crystal; symmetry; case; functional; result; expt.
Hf3S2Te4; P3m1; -; r²SCAN+D3(BJ); "cell parameter a 3.843 Å; lattice parameter c 19.53 Å; D_calc 7.380 g/cm3; average nearest-neighbor distance 2.726 Å"; -
Fe7Ni2; P-3m1; (0001) biaxial strain, ε = +1.2%; PBEsol; "cell parameter a 4.029 Å; lattice parameter c 7.225 Å; D_calc 8.312 g/cm3; average nearest-neighbor distance 2.402 Å; shortest Ni nearest-neighbour distance 2.406 Å; first-shell Ni bond distance (max.) 2.463 Å"; -
zircon-type BVO; -; (001) biaxial strain, ε = -2.4%; r²SCAN; "cell parameter a 7.134 Å; lattice parameter c 6.564 Å; D_calc 6.440 g/cm3; average nearest-neighbor distance 1.814 Å; shortest Bi nearest-neighbour distance 2.321 Å; first-shell Bi bond distance (max.) 2.541 Å"; "unstrained BiVO4 (dreyerite, I41/amd): density = 6.25 g/cm³ (X-ray); unstrained BiVO4 (dreyerite, zircon type, I41/amd): a = 7.303 Å (single crystal, X-ray diffraction)"
Y2HfIr3; P4/mmm; -; r²SCAN; "cell parameter a 3.257 Å; lattice parameter c 10.79 Å; D_calc 13.54 g/cm3; average nearest-neighbor distance 2.858 Å"; -
TbNiC2; Amm2; -; PBEsol; "cell parameter a 3.559 Å; length of lattice vector b 4.488 Å; lattice parameter c 5.915 Å; D_calc 8.495 g/cm3; average nearest-neighbor distance 1.817 Å"; -
LiTb2Co5B2; P4/mbm; -; PBE; "cell parameter a 9.115 Å; lattice parameter c 3.063 Å"; -
C14N2H6SeS; P1; P = 3 GPa; r²SCAN+D3(BJ); "cell parameter a 3.555 Å; length of lattice vector b 5.591 Å; lattice parameter c 11.91 Å; D_calc 2.223 g/cm3; average nearest-neighbor distance 1.251 Å; shortest Se nearest-neighbour distance 1.858 Å"; -
W2Re2Se5Te3; P3m1; -; rev-vdW-DF2; "cell parameter a 3.386 Å; lattice parameter c 26.70 Å; D_calc 9.507 g/cm3; average nearest-neighbor distance 2.603 Å"; -
V5Se2S2; C2/m; (001) biaxial strain, ε = +2.4%; r²SCAN; "cell parameter a 13.01 Å; length of lattice vector b 3.323 Å; lattice parameter c 8.871 Å; D_calc 5.727 g/cm3; average nearest-neighbor distance 2.414 Å; shortest S nearest-neighbour distance 2.356 Å"; -
Pt2Ag5Au5; Pmmm; +1% uniaxial strain parallel to [010]; r²SCAN; "cell parameter a 4.028 Å; length of lattice vector b 4.160 Å; lattice parameter c 12.19 Å; D_calc 15.57 g/cm3; average nearest-neighbor distance 2.848 Å; shortest Au nearest-neighbour distance 2.811 Å"; -
Ga2Al2PAs3; P3m1; +2% uniaxial strain parallel to [0001]; HSE06; "cell parameter a 3.959 Å; lattice parameter c 13.32 Å; D_calc 4.125 g/cm3; average nearest-neighbor distance 2.435 Å; shortest P nearest-neighbour distance 2.411 Å; first-shell P bond distance (max.) 2.414 Å"; -
W3MoSe4Te4; Pm; (001) biaxial strain, ε = +1.5%; r²SCAN+D3(BJ); "cell parameter a 6.195 Å; length of lattice vector b 3.435 Å; lattice parameter c 13.75 Å; D_calc 8.362 g/cm3; average nearest-neighbor distance 2.631 Å; shortest W nearest-neighbour distance 2.513 Å"; -
Fe2Ni3Cu; P4/mmm; (110) biaxial strain, ε = -0.75%; PBEsol; "cell parameter a 2.484 Å; lattice parameter c 10.42 Å; D_calc 9.072 g/cm3; average nearest-neighbor distance 2.450 Å; shortest Ni nearest-neighbour distance 2.439 Å; first-shell Ni bond distance (max.) 2.499 Å"; -
In2GaAl2N5; I-4m2; -; r²SCAN; "cell parameter a 3.275 Å; lattice parameter c 23.35 Å; D_calc 5.613 g/cm3; average nearest-neighbor distance 1.985 Å"; -
ZrCuAl; Imma; -; PBEsol; "cell parameter a 5.078 Å; length of lattice vector b 5.223 Å; lattice parameter c 7.189 Å; D_calc 6.332 g/cm3; average nearest-neighbor distance 2.695 Å"; -
NaAgCdSeS; P3m1; -1.5% uniaxial strain along [1-100]; r²SCAN; "cell parameter a 4.262 Å; lattice parameter c 14.31 Å; D_calc 5.169 g/cm3; average nearest-neighbor distance 2.672 Å; shortest Ag nearest-neighbour distance 2.530 Å; first-shell Ag bond distance (max.) 3.126 Å"; -
Zr3NbTi2Ge4; Amm2; -; r²SCAN; "cell parameter a 3.729 Å; length of lattice vector b 9.831 Å; lattice parameter c 9.764 Å; D_calc 6.985 g/cm3; average nearest-neighbor distance 2.645 Å; shortest Nb nearest-neighbour distance 2.651 Å"; -
Sn6GeSi5; P3m1; (11-20) biaxial strain, ε = +1.5%; r²SCAN; "cell parameter a 4.274 Å; lattice parameter c 21.45 Å; D_calc 4.590 g/cm3; average nearest-neighbor distance 2.556 Å; shortest Si nearest-neighbour distance 2.392 Å; first-shell Si bond distance (max.) 2.639 Å"; -
D022 NbNi3; -; +1% uniaxial strain parallel to [001]; r²SCAN; "cell parameter a 3.593 Å; lattice parameter c 7.492 Å; D_calc 9.236 g/cm3; average nearest-neighbor distance 2.541 Å; shortest Ni nearest-neighbour distance 2.541 Å; first-shell Ni bond distance (max.) 2.595 Å"; unstrained NbNi3 (I4/mmm): a = 3.62, c = 7.41 Å (diffraction)
CdSn3O4; I4mm; -; HSE06+D3; "cell parameter a 5.377 Å; lattice parameter c 9.278 Å; D_calc 6.592 g/cm3; average nearest-neighbor distance 2.187 Å; shortest Cd nearest-neighbour distance 2.257 Å; first-shell Cd bond distance (max.) 2.257 Å"; -
AgCd2GaSe4; Cm; (010) biaxial strain, ε = -1%; r²SCAN; "cell parameter a 15.29 Å; length of lattice vector b 4.244 Å; lattice parameter c 7.335 Å; D_calc 5.581 g/cm3; average nearest-neighbor distance 2.506 Å; shortest Ga nearest-neighbour distance 2.367 Å"; unstrained AgCd2GaSe4 (orthorhombic wurtzite superstructure): density = 5.763 g/cm³ (calculated from lattice parameters)
S; C2/m; -; r²SCAN+D3(BJ); "cell parameter a 10.53 Å; length of lattice vector b 7.482 Å; lattice parameter c 5.266 Å; D_calc 2.252 g/cm3; average nearest-neighbor distance 1.874 Å; angle β between the conventional lattice vectors a and c 114.3 °"; S (rhombic α, Fddd): density = 2.07 g/cm³ (293 K)
MnNi2; C2/m; +1.5% uniaxial strain parallel to [010]; r²SCAN; "cell parameter a 4.287 Å; length of lattice vector b 7.787 Å; lattice parameter c 2.551 Å; D_calc 8.321 g/cm3; average nearest-neighbor distance 2.492 Å; shortest Mn nearest-neighbour distance 2.521 Å"; -
HfZr2Ag; P4/mmm; +2% biaxial strain in the (110) plane; r²SCAN; "cell parameter a 3.180 Å; lattice parameter c 8.588 Å; D_calc 8.971 g/cm3; average nearest-neighbor distance 3.051 Å; shortest Ag nearest-neighbour distance 3.029 Å; first-shell Ag bond distance (max.) 3.180 Å"; -